Simulation summary

LaYAl2O6 (I-42m) / PBE / unit-cell parameter a 5.317 angstrom / c lattice constant 7.601 angstrom / D_calc 5.838 g cm⁻³ / avg. NN distance rNN 2.012 angstrom / shortest Y–X distance (X in the first shell) 2.350 angstrom / longest Y–neighbour distance in the first coordination sphere 2.350 angstrom
antiperovskite Fe3RhN (Pm-3m) / LDA (VWN) / magnetic moment 1.63 μB per atom; vs experimental value: net moment = 1.66 μB/atom (from the saturation magnetisation)
8H-zinc monosulfide, -1.5% biaxial strain in the (0001) plane / PBEsol / εs 8.8; vs experimental value: unstrained ZnS (F-43m): static permittivity = 8.9 (300 K, oscillator fit to infrared reflectivity)
face-centered cubic cobalt metal / PBEsol / near-Fermi-level density of states (DOS, window half-width ≈ 0.2 eV) 1.183 states/eV per atom / average band velocity magnitude at EF 3.700 10⁵ m/s / spin polarization near the Fermi level -73.35 % / largest on-site spin moment 1.693 Bohr magnetons; vs experimental value: Co (cubic close-packed (fcc), nanocrystalline, Fm-3m): ordered moment = 1.8 μB (film, 21.6 nm, for Co, 300 K, SQUID magnetometry)
HgFeBO4 (Ccc2) / PBE+U / magnetic moment 0.00 μB per atom
Sc3BSn (Pm-3m), +2% uniaxial strain along [111] / LDA (remark: without LO-TO splitting) / highest optical phonon frequency at Γ 478 cm⁻¹
MgLa2TiO6 (P4/mmm) / PBEsol (remark: doubtful) / me* 0.60 m_0
rock-salt rubidium bromide, at 1 GPa / HSE06@PBE / calculated band gap Eg 5.54 eV; vs experimental value: RbBr (Fm-3m) at ambient pressure: band gap = 7.2 eV